With vdW-DF-cx, we obtain for Ta3Si2 [P4/mbm] a V/N of 15.5 Å3/atom. Calculations on cubic Sc2RhIn [Fm-3m] with r²SCAN+rVV10 yield a V/N of 19.1 Å3/atom. With r2SCAN, we obtain for cubic Sc11Os4 [Fm-3m] a V/N of 19.8 Å3/atom. When it is measured, the volume is 19.80 Å³/atom (diffraction). With r²SCAN+U, we obtain for Mg2MnAsO6 [P1] a V/N of 9.8 Å3/atom. With PBEsol, we obtain for tetragonal LiVAs [P4/nmm] a V/N of 15.1 Å3/atom. With r2SCAN, we obtain for two-layer pseudowollastonite (CaSiO3) [C2/c] a V/N of 13.2 Å3/atom. Measurements on it find a volume of 13.27 Å³/atom (diffraction). Calculations on monoclinic Ba3In3N5 [C2/c] with r2SCAN yield a V/N of 20.2 Å3/atom. With r2SCAN, we obtain for matlockite-type strontium fluorobromide [P4/nmm] a V/N of 22.0 Å3/atom.